DFT results

Q: What does HSE06@PBE give for ordered In0.5Al0.5P0.5As0.5 (space group R3m) (+2% biaxial strain in (10-10), no Poisson relaxation)?
A: The computed bandgap energy is 1.15 eV.

Q: What does PBE give for NiPS3 (space group C2/m)?
A: The largest local spin magnetic moment μ_spin is 1.146 μ_B.
Measurements on NiPS3 (C2/m) find an ordered moment of 1.05 μB (monoclinic layered honeycomb, for Ni, quoted from earlier experiment).

Q: What does MACE-MPA-0 (machine-learned potential) give for ordered AlP0.5As0.5 (space group R-3m)?
A: The volume is 17.2 A^3/atom.

Q: What does LDA+SOC give for a sheet of Zr2S3Se?
A: The EA is 6.03 eV.

Task: estimate the PBE+U+D3(BJ) result for ordered CuIn0.5Ga0.5O2 (space group P-3m1).
Answer: G_VRH 37.43 GPa, Young's modulus (Voigt–Reuss–Hill average) 102.6 GPa, C11 180.8 GPa, C12 80.01 GPa and C13 87.16 GPa

Task: estimate the PET-MAD-S 1.6 (machine-learned potential) result for IrHfSi2 (space group Pmn21).
Answer: lowest zone-centre optic mode frequency (negative when imaginary) 91.22 cm-1

Task: estimate the PBE result for ordered Hf0.5Zr0.5Se2 (space group R-3m) (+3% biaxial strain in (0001), no Poisson relaxation).
Answer: computed bandgap energy 0.00 eV

Task: estimate the MS2 result for FeSc2O3S (space group P-6m2) (FM ordering).
Answer: computed bandgap energy 0.00 eV